ordered Mg0.2Hg0.4Zn0.4Se (I-4m2, #119) / MACE-MPA-0 (machine-learned potential) / elastic constant C44 24.79 GPa / Voigt-Reuss-Hill Poisson ratio ν_VRH 0.335 / polycrystalline longitudinal sound velocity 3.455 km/s / transverse sound velocity v_t of the polycrystalline aggregate 1.722 km/s / elastic Debye temperature θ_D 191.4 K
Y2RhAl4Ge2 (I4/mmm, #139) / GGA-PBEsol / ΔH_f -0.80 eV atom⁻¹
ScNiAl2, (001)-oriented film, around 13 angstroms thick, outermost aluminum swapped out for zinc / HSE06 hybrid DFT / WF 4.06 eV
Hf3RhPd2Al3, (10-10)-oriented film, approximately 12 Å thick, indexed in the unit cell of the ordered structure / r2SCAN meta-GGA / calculated E_gap 0.00 eV
TiV2, (110)-oriented film, thickness t ≈ 9 Å / HSE06 hybrid DFT / density of states within about 0.2 eV of the Fermi energy 0.959 states/eV per atom
Mn3Sn2S2 (R-3m, #166), neutral missing Sn atom (v_Sn) (6-fold site), 28-atom supercell / HSE06 hybrid DFT (remark: doubtful: the moment doesn't fit the electron count, so bands are partly filled on this k-mesh) / calculated ε(lowest unoccupied) − ε(highest occupied) 0.000 eV / M_tot per cell 38.25 Bohr magnetons / maximum local spin moment 3.370 Bohr magnetons
ordered Mg0.8Zn0.2Cu (P4/mmm, #123) / HSEsol / calculated E_gap 0.00 eV
rhombohedral CrCl3, ultrathin sheet, 2 ML / HSE06 hybrid DFT / magnetic moment 0.75 μB per atom
CeNiB4 (I4/mmm, #139) / r2SCAN+rVV10 / density of states within about 0.4 eV of the Fermi energy 0.823 states/eV per atom
TiPt (110) (P4/mmm, #123), film thickness 5.9 Å / MEAM (force field) / specific surface energy 2.87 J m-2
Zr3Co2PdAl3 (P31m), neutral Pd-on-Al antisite, 27-atom cell, from the pure elements / r2SCAN meta-GGA / defect formation energy 0.61 eV
Ba2MnB2O6 (C2/m) / HISS (remark: not the ground state; doubtful) / hole effective mass (harmonic mean over directions) 1.461 m_e
antiperovskite Ba3SnO (Pm-3m) / GGA-PBEsol / volume 31.8 Å³ per atom; vs experimental value: volume = 32.34 Å³/atom (diffraction)
Rh2PtIn (P4/mmm, #123), neutral Rh-on-In antisite defect (Rh_In), 32-atom supercell / HSE06 hybrid DFT / density of states within about 0.4 eV of the Fermi energy 0.605 states/eV per atom
SnPtS2Se2 (C2, #5), Ga at the Sn position (Ga_Sn), with 12.5% gallium / r2SCAN meta-GGA / a-axis lattice constant 8.364 Å / unit-cell parameter b 8.564 Å / unit-cell edge length c 5.016 Å / avg. dopant–NN distance (6 neighbors) 2.905 Å / relative change in mean atomic volume -1.510 %
ordered In0.5Al0.5P0.5As0.5 (P-4m2, #115), neutral As-on-P antisite defect (As_P), pure-element reservoirs, 32-atom supercell / PET-OMAD-S+D3(BJ) (machine-learned potential) / defect formation energy 0.17 eV